[PBEsol] ZnCd3S3Se [P3m1], at 1 GPa (remark: without LO-TO splitting): top zone-centre optical mode = 309 1/cm
[PBEsol] orthorhombic VWN2 [Pmm2] (remark: without LO-TO splitting): top zone-centre optical mode = 653 1/cm
[SevenNet-l3i5 (machine-learned potential)] monoclinic BeZnHgTe3 [Cc] (remark: without LO-TO splitting): top zone-centre optical mode = 375 1/cm
[HSE06] trigonal Nb2C [P-3m1], -2.4% uniaxial strain along [0001] (remark: without LO-TO splitting): top zone-centre optical mode = 647 1/cm
[PET-OMat-S+D3(BJ) (machine-learned potential)] BI3 [P63/m], at 6 GPa (remark: without LO-TO splitting): top zone-centre optical mode = 705 1/cm
[r2SCAN] Cu2Sb-type MnGeAl (remark: without LO-TO splitting): top zone-centre optical mode = 357 1/cm
[GFN1-xTB (tight binding)] Pb3SnSe4 [R-3m], -2% biaxial strain in the (0001) plane (remark: without LO-TO splitting): top zone-centre optical mode = 206 1/cm
[r2SCAN] rhombohedral ordered Mg0.25Cd0.75S0.25Se0.75 [R3m], -1% biaxial strain in the (0001) plane (remark: without LO-TO splitting): top zone-centre optical mode = 311 1/cm
[r²SCAN+D3(BJ)] orthorhombic SrO4Br2 [Ccce] (remark: without LO-TO splitting): top zone-centre optical mode = 753 1/cm
[PBEsol] Ir3Ga2Al [P4/mmm] (remark: without LO-TO splitting): top zone-centre optical mode = 376 1/cm
[Stillinger-Weber (force field)] tetragonal ordered Cd0.25Hg0.25Zn0.5Te [P-42m] (remark: without LO-TO splitting): top zone-centre optical mode = 261 1/cm
[PET-OMAD-S (machine-learned potential)] orthorhombic In2Al2NP3 [Amm2] (remark: without LO-TO splitting): top zone-centre optical mode = 586 1/cm
[vdW-DF3-opt2] tetragonal BaAuZn2Si [I4mm] (remark: without LO-TO splitting): top zone-centre optical mode = 250 1/cm
[HSE06] tetragonal Sc2ZrNbGe2 [P-4m2] (remark: without LO-TO splitting): top zone-centre optical mode = 286 1/cm
[r²SCAN+D3(BJ)] monoclinic ordered LaTe0.25Se0.75At [Cm] (remark: without LO-TO splitting): top zone-centre optical mode = 176 1/cm
[LDA] triclinic SeAt [P-1] (remark: doubtful: it relaxed to a cell whose proportions differ from the given one's by over 8%; without LO-TO splitting): top zone-centre optical mode = 223 1/cm
[rigid-ion Morse (force field)] rhombohedral MgSiO3 [R3c] (remark: without LO-TO splitting): top zone-centre optical mode = 950 1/cm; vs experiment: MgSiO3 (R-3): highest zone-centre phonon 802 cm⁻¹ (powder, 293 K, Raman spectroscopy)
[r²SCAN+D3(BJ)] orthorhombic AgI [Cmme] (remark: doubtful: it relaxed to a cell whose proportions differ from the given one's by over 8%; without LO-TO splitting): top zone-centre optical mode = 203 1/cm; vs experiment: AgI (P63mc): highest zone-centre phonon 112 cm⁻¹ (nanostructure, Raman scattering)
[rVV10] tetragonal WOCl4 [I4], +0.5% biaxial strain in the (001) plane (remark: without LO-TO splitting): top zone-centre optical mode = 768 1/cm
[PBEsol] monoclinic NiTi [P2_1/m], +3.6% shear strain between [100] and [010] (remark: doubtful: it relaxed to a cell whose proportions differ from the given one's by over 8%; without LO-TO splitting): top zone-centre optical mode = 257 1/cm
[HSE06] tetragonal Ti2Ag [I4/mmm] (remark: without LO-TO splitting): top zone-centre optical mode = 310 1/cm
[optB88-vdW] trigonal GaB3As3Sb [P3m1] (remark: without LO-TO splitting): top zone-centre optical mode = 631 1/cm
[HSE06] MoRu2Ni2 [I4mm] (remark: without LO-TO splitting): top zone-centre optical mode = 251 1/cm
[PBEsol] cubic ordered CsSr0.5Ca0.5I3 [Fm-3m] (remark: without LO-TO splitting): top zone-centre optical mode = 186 1/cm
[r2SCAN] Ru4NiPdAl4 [Amm2], -1.5% uniaxial strain along [001] (remark: without LO-TO splitting): top zone-centre optical mode = 367 1/cm
[HSE06] wurtz-stannite Cu2CdSiSe4, -1% uniaxial strain along [100] (remark: without LO-TO splitting): top zone-centre optical mode = 430 1/cm
[r²SCAN+rVV10] rock-salt ZnS [Fm-3m] (remark: without LO-TO splitting): top zone-centre optical mode = 98 1/cm; vs experiment: ZnS (F-43m): highest zone-centre phonon 278 cm⁻¹ (at 16 K, by Raman scattering)
[HISS+SOC] tetragonal CsK4CuO2S [P4/mmm] (remark: without LO-TO splitting): top zone-centre optical mode = 650 1/cm
[rVV10] trigonal Ti2Sn3S4Se6 [P3m1] (remark: without LO-TO splitting): top zone-centre optical mode = 317 1/cm
[PBEsol+D3] rhombohedral Li4AgCl5 [R-3m] (remark: without LO-TO splitting): top zone-centre optical mode = 439 1/cm
[r2SCAN] orthorhombic Cu2HgZrSe2Te2 [Fmm2] (remark: without LO-TO splitting): top zone-centre optical mode = 256 1/cm
[rev-vdW-DF2] monoclinic SbNO [Cc], +1% biaxial strain in the (001) plane (remark: doubtful: it relaxed to a cell whose proportions differ from the given one's by over 8%; without LO-TO splitting): top zone-centre optical mode = 735 1/cm